compound  space group  system  theory  remark  result  experiment
WGe5C6  C222  -  DFT-PBEsol  -  formation energy 0.58 eV/atom  -
LaGdO2  C2/m  -  DFT-r2SCAN  -  volume 15.9 Å³/atom  -
LiC2Se2  C2/m  -  DFT-r2SCAN  -  lowest optical phonon at the zone centre (negative if imaginary) 31.50 cm⁻¹  -
GeClBr  Pmn2_1  -  r²SCAN+rVV10  without LO-TO splitting  highest zone-center phonon 286 cm-1  -
Ir2Ti2Ca  I4/mmm  pressure: 5 GPa  DFT-HSE06  -  theoretical band gap 0.00 eV  -
Al2RbCsS4  C2  -  DFT-HSE06  -  theoretical band gap 4.43 eV  -
InAuSe2  R3m  -  vdW-DF-cx  -  formation energy -0.13 eV/atom  -
ordered GaAs0.75P0.25  Amm2  -  DFT-HSE06  -  density 4.718 g/cm³; mean distance to the nearest neighbour 2.415 Å; lattice constant a 3.982 Å; lattice constant b 9.763 Å; lattice constant c 9.680 Å; mean distance from As to its 4 nearest neighbours 2.457 Å  -
CdInPSe  R3m  -  DFT-PBEsol  -  bulk modulus 59 GPa  -
InSnSb  F-43m  -  PBEsol+D3(BJ)  -  lowest optical phonon at the zone centre (negative if imaginary) 76.93 cm⁻¹  -
Tl2AgNaS2Se2  C2  -  PET-OMAD-S (machine-learned potential)  -  elastic Debye temperature 152.4 K  -
trititanium aluminide (Ti3Al)  I4/mmm  -  DFT-r2SCAN  -  volume 16.6 Å³/atom  Ti3Al (P63/mmc): volume 16.72 Å³/atom (300 K, diffraction)